DFT results

MgNi2IrO6 (space group R3), neutral point defect Ni(Ir), supercell size: 40 atoms by optB88-vdW (remark: doubtful) → calculated HOMO-LUMO gap 0.000 eV
As2SSe2 (space group C2/m) by r2SCAN+rVV10 → calculated largest spacing between adjacent energy levels near the Fermi level 0.769 eV, calculated HOMO-LUMO gap 0.769 eV; vs measured: As2SSe2 (amorphous): optical gap = 1.62 eV (298 K, photon energy where absorption coefficient is about 8 cm-1, optical transmission)
Ni3In (space group Pm-3m), point defect Ge(In), doped with 25% germanium by PBEsol+DMFT → largest local d moment surviving at long times in the paramagnet 0.170 μB, largest instantaneous d-shell magnetic moment 1.001 μB
MgCu2Zn4 (space group R-3m), (0001) face, 12.4 Å thin film by PBEsol+D3(BJ) → DOS near EF (about ±0.2 eV) 0.303 states/eV per atom
TiNb (space group P4/mmm), (110) face, 9.7 Å thin film by r2SCAN+SOC → surface energy 2.15 J/m²
MoTe2 (space group P63mc) by r²SCAN → calculated minimum direct energy gap 1.101 eV; vs measured: MoTe2 (P63/mmc): smallest direct gap = 1.06 eV (roughly, as the A exciton's energy, at an unstated temperature, by spectroscopic ellipsometry, on exfoliated multilayer flakes)
Sr2TaNb4CO8 (space group Imma), dopants close together by r²SCAN (remark: doubtful) → binding energy Eb of the defect pair (negative for attraction) 1.513 eV
Mo2Ru3Ni (space group P3m1) by PBEsol → incompressibility 293 GPa